Calculated properties

With HSE06, we obtain for the (0001) hexagonal Ba<sub>3</sub>CrN<sub>3</sub> surface (P6<sub>3</sub>/m, #176) (t<sub>film</sub> = 10.8 Å) (remark: doubtful: this k-mesh is coarse for a metal) an ionization energy of 2.09 eV.
Calculations on magnesium at the bismuth position (Mg<sub>Bi</sub>) in monoclinic Ba<sub>2</sub>Bi<sub>2</sub>O<sub>2</sub>Se<sub>3</sub> (C2/m, #12) (1 of 6 replaced) with HSE06 yield a calculated widest gap near the Fermi level of 2.170 eV and a calculated gap between filled and empty levels of 0.000 eV.
Calculations on tin at the arsenic position (Sn<sub>As</sub>) (site 3 of 4) in triclinic Al<sub>3</sub>As<sub>4</sub>Ga<sub>4</sub>Sb<sub>3</sub> (P1, #1) (1 of 8 replaced) with BEEF-vdW (remark: doubtful: it includes the strain energy of another functional's geometry) yield a substitution energy of 1.36 eV.
Calculations on a neutral carbon interstitial (C<sub>i</sub>) in tetragonal GaSiSr (I4<sub>1</sub>md, #109) (30 atoms per supercell) with r2SCAN yield a largest shift of a host atom of 0.525 Å.
With LDA, we obtain for the (11-20) rhombohedral In<sub>2</sub>LaMgPd<sub>4</sub> surface (R-3m, #166) (t<sub>film</sub> = 9.1 Å) (remark: doubtful: it includes the strain energy of another functional's geometry) a surface energy of 1.28 J/m2.
With rVV10, we obtain for arsenic at the phosphorus position (As<sub>P</sub>) (3-fold site) in trigonal NiPRh (P31m, #157) (1 of 9 replaced) a density of states within about 0.4 eV of the Fermi level of 0.467 states/eV per atom.
With HSE06, we obtain for monoclinic Ca<sub>2</sub>PbSn<sub>3</sub>Sr<sub>2</sub>Te<sub>8</sub> (C2/m, #12) a mean distance from Sn to its 6 nearest neighbours of 3.214 Å and a mean distance from Pb to its 6 nearest neighbours of 3.283 Å.
With SOGGA11, we obtain for monoclinic AgAuNi<sub>4</sub>Sn<sub>8</sub> (C2/m, #12) a density of states within about 0.4 eV of the Fermi level of 0.364 states/eV per atom.
With r2SCAN, we obtain for a neutral Ta interstitial in Ta7NbN4 (P3m1) (48-atom cell, from the pure elements) a formation energy of 9.20 eV.
In the lab, undoped Ca3OSi (Imma) shows a band gap of 0.87 eV (powder, diffuse reflectance). With HSE06, we obtain for hafnium at the calcium position (Hf<sub>Ca</sub>) (10-fold site) in orthorhombic Ca<sub>3</sub>OSi (Imma, #74) (1 of 18 replaced) a calculated widest gap near the Fermi level of 0.326 eV and a calculated gap between filled and empty levels of 0.000 eV.
With PET-OMat-S (machine-learned potential), we obtain for the (110) tetragonal Ru<sub>4</sub>Sc<sub>3</sub>V surface (P4/mmm, #123) (t<sub>film</sub> = 10.9 Å) a surface energy of 1.86 J/m2.
With HSE06, we obtain for tetragonal Al<sub>5</sub>MgSc<sub>4</sub> (P4/mmm, #123) (remark: doubtful: it includes the strain energy of another functional's geometry) a formation energy of -0.38 eV/atom.